Computed values

Ag1 Cl1 in #216 by PBE → computed band-gap energy 1.25 eV; vs lab value: Ag1 Cl1 (Fm-3m): band gap 3.2 eV (indirect)
(1 1 0) rock-salt GdS surface, film thickness 5.9 Å by PBEsol (remark: not the ground state; doubtful) → mean density of states in a window of roughly ±0.2 eV centred on EF 1.103 states/eV per atom, spin polarization ratio near the Fermi energy -32.02 %
Hf1 O8 Zr3 in #71, substitutional vanadium on the Zr site (site 1 of 2), sublattice concentration 1/6 by PBE → ΔE_sub 4.12 eV
CsCl-type RuAl, neutral Al vacancy (V_Al), 32-atom host supercell by r²SCAN → average outward displacement of the defect's nearest neighbors -0.074 Å, maximum change in position of a host atom 0.074 Å
CsInSe3 in P21/c, (100) surface, 8.0 Å film by LDA → VBM depth below vacuum 4.89 eV
(10-10) C2 Ti1 V1 surface in #166, film thickness 4.3 Å by PBE → nearest-neighbor distance averaged over all atoms 1.966 Å, distance between the top and bottom atomic planes of the slab 3.620 Å, closest atom–atom distance 1.878 Å
In2 S1 Se1 in #164 by SevenNet-0+D3(BJ) (machine-learned potential) → compression modulus 36 GPa
Al3 Cu4 in #166 by PBEsol → lattice parameter along the a axis 2.676 Å, unit-cell parameter c 44.81 Å, ρ 6.007 g/cm3, nearest-neighbor distance averaged over all atoms 2.550 Å, closest atom–atom distance 2.499 Å; vs lab value: Al3 Cu4 (ζ): density 5.6 g/cm³
SnGe3 in P3m1, (11-20) surface, 6.2 Å film, hydrogen-capped by rSCAN → E_vac − E_CBM 3.17 eV
YTiGe in P4/nmm, neutral Y interstitial, 24-atom cell, from the pure elements by rev-vdW-DF2 (remark: doubtful: it includes the strain energy of another functional's geometry) → E_f 3.70 eV
B2 Hf1 V1 in #31 by r2SCAN+SOC → computed band-gap energy 0.00 eV
calcite-type InBO3 in #167, neutral In vacancy (V_In), 40-atom host supercell by r²SCAN → computed maximum gap around the Fermi energy 3.350 eV, computed electronic gap between occupied and empty levels 0.000 eV; vs lab value: undoped InBO3 (calcite type, R-3c): band gap 5.3 eV (powder)
Cu2 Sb2 Sr1 in #129 by rSCAN → mean density of states in a window of roughly ±0.4 eV centred on EF 0.255 states/eV per atom
Br1 P1 V1 in #156, 2D slab, N = 2 layers by optB88-vdW → computed band-gap energy 0.00 eV
(1 0 0) Cs1 Li1 O4 Te1 surface in #82, film thickness 6.0 Å by PBE+D3(BJ) → VBM depth below vacuum 5.71 eV
S4 Ta1 W1 in #8 by r2SCAN+rVV10 → cell volume per atom 18.7 Å3/atom
(10-10) epsilon-TiO surface, film thickness 11.4 Å by LDA → work function Φ 3.89 eV; vs lab value: TiO (phase not stated): work function 4.7 eV (photoemission spectroscopy)
In3PAsSb in P3m1, (11-20) surface, 8.7 Å film by HSE06 → E_vac − E_CBM 3.71 eV
(1 0 1) CuAl2-type Ta2Ni surface, film thickness 9.6 Å by r²SCAN → mean density of states in a window of roughly ±0.2 eV centred on EF 1.016 states/eV per atom
Cl4 K2 Mg1 in #139 by SevenNet-0 (machine-learned potential) → E_f -2.01 eV per atom
HfCoNiSi2 in I-4m2, (100) surface, 7.4 Å film by PBE → mean density of states in a window of roughly ±0.2 eV centred on EF 0.751 states/eV per atom
LiBO2 in P21/c, (010) surface, 10.9 Å film by r²SCAN → nearest-neighbor distance averaged over all atoms 1.486 Å, distance between the top and bottom atomic planes of the slab 8.973 Å, closest atom–atom distance 1.313 Å
Hf1 S2 Se2 Sn1 in #10 by PBE+D3(BJ) → lowest zone-center optical phonon frequency (negative if imaginary) 40.31 cm-1
Si7C3Ge4 in R3m, neutral Si vacancy (site 4 of 7), 42-atom cell by PBEsol → average outward displacement of the defect's nearest neighbors -0.518 Å, maximum change in position of a host atom 0.595 Å
BN in P-6m2, neutral N vacancy (site 1 of 2), 48-atom cell by r²SCAN → total spin moment ms of the cell 1 μB, maximum local spin moment 0.050 μB
fcc Rh by PBE → Fermi-level density of states 1.361 states/eV per atom, ⟨vF⟩ 5.900 10⁵ m/s
O7 Si2 Y2, (110)-cut slab, thickness ~11 Å, Se replacing the outermost O atoms by HSE06@PBE → E_vac − E_CBM 2.18 eV
Co, (111)-cut slab, ~8 Å thick by PBE → lattice parameter along the a axis 2.495 Å, nearest-neighbor distance averaged over all atoms 2.435 Å, vertical distance between the top and bottom atoms 6.017 Å
(1 1 0) Ba2 H6 Pt1 surface in #64, film thickness 5.4 Å by HSE06 → E_vac − E_CBM 1.36 eV
CdI2-type VTe2 by rev-vdW-DF2 → cell volume per atom 24.7 Å3/atom; vs lab value: VTe2 (C2/m): volume 24.47 Å³/atom (diffraction)
NbPO5 in P4/nmm by PBEsol → cell volume per atom 12.3 Å3/atom; vs lab value: NbPO5 (P4/n): volume 11.97 Å³/atom (298 K, diffraction)
Al1 Ga1 In2 O6 in #187, substitutional F on the O site (F_O) (next to 3 Al), 5.56% F substitution by r²SCAN → lattice parameter along the a axis 3.338 Å, unit-cell parameter c 11.92 Å, average distance from the dopant site to its 3 nearest neighbors 2.080 Å, volume change per atom 2.417 %